Simulation summary

Formula	Symmetry	Case	Functional	Remark	Result	expt.
GaBP2	P3m1	-	PET-OMat-S (machine-learned potential)	-	G_VRH 74.31 GPa; aggregate Young's modulus Y (VRH) 179.3 GPa; single-crystal elastic constant C11 183.5 GPa; single-crystal elastic constant C12 50.97 GPa; single-crystal elastic constant C13 42.15 GPa; single-crystal elastic constant C33 294.5 GPa	-
MgCdZn2O4	P3m1	P3m1 order with 30% unlike pairs	DFT-PBEsol	-	V/N 12.9 Å^3/atom	-
La2ZnHfO6	Fm-3m	-	MACE-MPA-0 (machine-learned potential)	-	V/N 13.3 Å^3/atom	-
BaVGe3O9	P-6c2	-	DFT (r2SCAN)	-	largest local magnetic moment (spin contribution) 0.980 Bohr magnetons	-
RuFeAl2	P4/mmm	-	SevenNet-0 (machine-learned potential)	-	G_VRH 69.97 GPa; aggregate Young's modulus Y (VRH) 180.8 GPa; single-crystal elastic constant C11 185.0 GPa; single-crystal elastic constant C12 116.2 GPa; single-crystal elastic constant C13 121.6 GPa; single-crystal elastic constant C33 219.9 GPa	-
GdLiSe2	R-3m	-	DFT-PBEsol	-	a 4.056 angstrom; lattice constant c 19.11 angstrom; crystallographic density Dx 5.893 g/cm³; nearest-neighbor distance averaged over all atoms 2.820 angstrom	-
TaAl3 (tantalum trialuminide)	I4/mmm	in the VAl3 lattice	MACE-MPA-0 (machine-learned potential)	-	single-crystal elastic constant C44 168.8 GPa; isotropic Poisson ratio (VRH) 0.224; longitudinal sound speed in the polycrystalline material 7.216 km s⁻¹; vt (polycrystal) 4.304 km s⁻¹; θD from elastic constants 585.3 K	-
MgNb2O6 (magnesium niobate)	P2/c	-	SevenNet-0+D3(BJ) (machine-learned potential)	-	enthalpy of formation -2.62 eV per atom	MgNb2O6 (Pbcn): formation enthalpy = -2576 kJ/mol (powder, DSC heat of reaction of MgO with Nb2O5)
CuBiSeO	P4/nmm	8 GPa	DFT-PBE	-	a 3.882 angstrom; lattice constant c 8.663 angstrom; crystallographic density Dx 9.350 g/cm³; nearest-neighbor distance averaged over all atoms 2.396 angstrom; distance from copper to the closest atom in its first coordination shell 2.475 angstrom; first-shell Cu bond distance (max.) 2.745 angstrom	CuBiSeO (P4/nmm) at ambient pressure: a = 3.929, c = 8.929 Å (powder XRD); CuBiSeO (P4/nmm) at ambient pressure: density = 8.9 g/cm³ (298 K, theoretical density from unit cell)
FeRu	Cmmm	12 GPa	PET-OMat-S (machine-learned potential)	-	V/N 12.5 Å^3/atom	-
CdGa2O4	Fd-3m	on the lattice of CdIn2O4	DFT-PBE	-	computed band gap 0.55 eV	-
In3PAs2	Imm2	-	DFT-PBE	doubtful	G_VRH 26.45 GPa; aggregate Young's modulus Y (VRH) 67.83 GPa; isotropic Poisson ratio (VRH) 0.282; empirically predicted hardness HV 3.995 GPa; longitudinal sound speed in the polycrystalline material 4.136 km s⁻¹; vt (polycrystal) 2.279 km s⁻¹	-